Simulation summary

Formula, Symmetry, System, lab value, Theory, Remark, Calculated band gap E_g [eV]
Na3SI, "R3m, No. 160", -, -, HSE, -, 3.47
ZrS2, -, "2D sheet, -0.75% uniaxial strain along the shortest lattice vector", -, PBE0@PBE, -, 2.80
SnPtTe4, "P2/m, No. 10", +2% [010] uniaxial strain, -, PBE+D3(BJ), -, 0.00
cubic SrTiO3, -, -, "band gap = 3.2 eV (powder, photoelectrochemical photocurrent spectrum)", GLLB-SC, -, 3.94
SnSiO4, "Cmmm, No. 65", -, -, HSE06@PBE, -, 3.66
Hf2N, "P42/mnm, No. 136", under 8 GPa pressure, -, optB88-vdW, -, 0.00
TiO2, "P42/nmc, No. 137", -, "TiO2 (anatase, I41/amd): band gap = 3.14 eV (powder, single-beam photoacoustic spectroscopy)", PBE0, -, 4.74
Cu4Sc3GaO8, "P-3m1, No. 164", -, -, PBE+U, -, 1.25
InAlN2, "Pmn21, No. 31", -, "Al0.5In0.5N (alloy, wurtzite, P63mc): optical gap = 2.56 eV (film, sputtered on sapphire, degenerate n-type 10^20-10^21 cm-3, Burstein-Moss shifted)", PBE0@PBE, -, 2.82
SnSi4C2Ge3, "R3m, No. 160", -, -, rev-vdW-DF2, -, 0.00
wurtzite CdSe, P63mc, +0.75% shear strain between [11-20] and [1-100], "unstrained CdSe (hexagonal, P63mc): band gap = 1.7 eV", GGA-PBEsol, -, 0.67
MoTiS4, "P-4m2, No. 115", -, -, GGA-PBEsol, -, 0.00
GeSb2Se4, -, sheet, -, vdW-DF-cx, doubtful: the gap is so narrow that the bands may be crossed or inverted, 0.10
Sc2InGaO6, R3, -, -, r²SCAN, -, 3.92
B3 AlP, -, +2% (001) biaxial strain, unstrained AlP (F-43m): band gap = 2.5 eV (300 K), GW (G0W0@PBE), -, 2.08
R8 Si, R-3, at 2.5 GPa, "Si (cubic, Fd-3m) at ambient pressure: band gap = 1.09 eV (300 K)", optB88-vdW, -, 0.00